First-principles data

Within LDA, Zr2CSn MAX phase is found to have a DOS within ~0.4 eV of EF of 0.391 states/eV per atom.
an inverse Heusler Mn2CoSi(110) slab (4.0 Å film) was studied in PBE, where its mean nearest-neighbor separation equals 2.410 Å, its vertical distance between the film's topmost and bottommost nuclei equals 2.929 Å and its minimum atomic pair distance r_min equals 2.351 Å.
a MnCoNi2(110) slab (No. 47) (8.1 Å film) was studied in PBEsol (remark: not the ground state), where its mean nearest-neighbor separation equals 2.401 Å, its vertical distance between the film's topmost and bottommost nuclei equals 6.596 Å and its minimum atomic pair distance r_min equals 2.381 Å.
A nanosheet of PtSTe (No. 186) (1 layer) was studied in PBE+D3(BJ), where its mean nearest-neighbor separation equals 2.530 Å, its vertical height h between the lowest and highest atoms equals 3.149 Å and its lattice constant a equals 3.535 Å.
A neutral Al vacancy defect (site 1 of 3) in Al3GaO6 (No. 146) (40-atom cell) was studied in LDA, where its net μ_spin per cell equals 3 μB and its maximum local spin moment equals 0.431 μB.
NaLiH2 (No. 123) was studied in PBE (remark: doubtful: the cell and its end members may not have kept one structure), where its formation energy referenced to the Fm-3m phases of NaH and LiH equals 66.50 meV/atom.
Within PBEsol, molybdenum tetraphosphide (No. 15) is found to have a lattice constant a of 5.292 Å, a b of 11.11 Å, a unit cell dimension c of 5.775 Å, a ρ_calc of 4.591 g cm⁻³, a mean nearest-neighbor separation of 2.239 Å and a β angle of the conventional unit cell of 110.5 °. In the lab, it shows a = 5.313, b = 11.139, c = 5.82 Å (on the paper's own axes).
A sheet of Ge4SSeTe2 (Pm) (1 layer) was studied in LDA (remark: doubtful), where its conduction-band effective mass equals 0.17 m0.
Within SevenNet-l3i5+D3(BJ) (machine-learned potential), beta-quartz beryllium fluoride is found to have an enthalpy of formation of -3.26 eV/atom. In the lab, BeF2 (phase not stated) shows a formation enthalpy of -1026.8 kJ/mol (298 K).
Within PET-OMAD-S (machine-learned potential), Zr8CN7 (No. 225) is found to have a formation energy referenced to the Fm-3m phases of ZrN and ZrC of -20.87 meV/atom.
Within rVV10, NiO8ICl (No. 146) is found to have a maximum local spin moment of 1.524 μB.
a RuFe2Ni(110) slab (No. 123) (6.3 Å film) was studied in PBEsol, where its surface energy equals 2.49 J/m2.
A substitutional Ga dopant in gray tin (tin) (1 in 32) was studied in LDA (remark: doubtful), where its DOS within ~0.4 eV of EF equals 0.132 states/eV per atom.
Within PET-OMat-S (machine-learned potential), a HfSnO4(010) slab (No. 65) (13.6 Å film) is found to have a surface energy of 1.10 J/m2.
Within PBE, Sn at the Al position (6-fold site) in Sc3YAl2N6 (No. 5) (1 in 6) is found to have a substitution energy E_sub of 3.29 eV.
Within PBE, an omega-phase zirconium(0001) slab (8.4 Å film) is found to have a DOS within ~0.2 eV of EF of 1.391 states/eV per atom.
The (001) surface of rock-salt VC (Fm-3m) (6.2 Å film) was studied in PBEsol, where its work function equals 4.14 eV. In experiments on VC (Fm-3m), the work function is 3.85 eV (298 K).
A neutral N vacancy (site 3 of 8) in Ge3Si3N8 (Pm) (28-atom cell, from the pure elements) was studied in PBEsol (remark: doubtful), where its formation energy equals 3.33 eV.
Within PBEsol, In3GaP4 (No. 215) (remark: doubtful) is found to have an average ε∞ of 11.78 and a n∞ (orientational average) of 3.432.
Sb substituting for Se (site 1 of 4) in WMoS2Se2 (Pm) (1 in 8) was studied in HSE06 (remark: doubtful), where its net μ_spin per cell equals 0.000 μB and its maximum local spin moment equals 0.000 μB.
Within r2SCAN, a TiNbRuAl2(110) slab (No. 107) (8.7 Å film) is found to have a computed E_gap of 0.00 eV.
Within PBEsol, a neutral interstitial F atom in α-beryllium oxide (36-atom cell) is found to have a maximum displacement of a host atom from its unrelaxed position of 0.812 Å.
A neutral Li interstitial in lithium (No. 225) (36-atom cell, from the pure elements) was studied in PBEsol, where its formation energy equals 0.73 eV.
SnGe2Si3N8 (No. 6) was studied in PET-OMat-S (machine-learned potential), where its incompressibility equals 164 GPa.
Within r2SCAN+D3(BJ), a neutral Te vacancy defect in hafnium silicon telluride (No. 129) (24-atom cell) is found to have an average outward displacement of the defect's nearest neighbors of 0.036 Å and a maximum displacement of a host atom from its unrelaxed position of 0.038 Å.
A neutral interstitial He atom in sillimanite (Al2SiO5) (No. 62) (32-atom cell) was studied in HSE06+D3(BJ), where its computed width of the largest electronic gap close to EF equals 7.229 eV and its computed E_gap (HOMO-LUMO) equals 7.229 eV. In the lab, undoped Al2SiO5 (Pnma) shows a band gap of 9.1 eV (single crystal, XPS valence edge plus core-level electron energy loss onset).
Fe at the Mo position in NbMoS4 (No. 187) (1 in 4) was studied in PBE+D3(BJ), where its lattice constant a equals 3.222 Å, its unit cell dimension c equals 11.81 Å, its mean dopant-site bond length (CN = 6) equals 2.318 Å and its change in average atomic volume equals -1.169 %.
a Pb3GeSn2(11-20) slab (No. 156) (7.1 Å film) was studied in WC, where its electron affinity χ equals 3.93 eV.
The (100) surface of Zn5SeTe4 (I-4) (4.7 Å film) was studied in PBE (remark: doubtful: it includes the strain energy of another functional's geometry), where its surface energy equals 0.41 J/m2.
Within PBEsol, the (001) surface of CdO (Fm-3m) (7.1 Å film) (remark: doubtful) is found to have a work function of 4.99 eV.
a platinum(II) sulfide(101) slab (No. 131) (18.1 Å film) was studied in HSE06, where its computed lowest direct bandgap equals 1.553 eV. In the lab, bulk PtS (P42/mmc) shows an optical gap of 0.8 eV (300 K, direct).
A neutral O vacancy (3-fold site) in Ti3N2O3 (Cmcm) (48-atom cell, from the pure elements) was studied in PBEsol, where its formation energy equals 4.95 eV.